First-principles data

Q: What does r2SCAN give for Ba2SrCaO4 (space group P2/m) (+1.8% shear strain between [100] and [010])?
A: The static dielectric constant is 39.0.

Q: What does r2SCAN+D3(BJ)-ATM give for Al2GaIn3N6 (space group P3m1) (remark: doubtful)?
A: The static dielectric constant is 10.7.

Q: What does PBEsol give for MgV2O6 (space group C2/m) (-0.8% biaxial strain in the (010) plane)?
A: The energy relative to the unstrained cell is 0.550 meV/atom and the mean in-plane stress, positive in tension is -0.804 GPa.

Measurements on ScIr (Pm-3m) find a volume of 16.48 Å³/atom (diffraction).
Task: estimate the OFR2 result for B2 ScIr (space group Pm-3m).
Answer: volume 16.4 Å³ per atom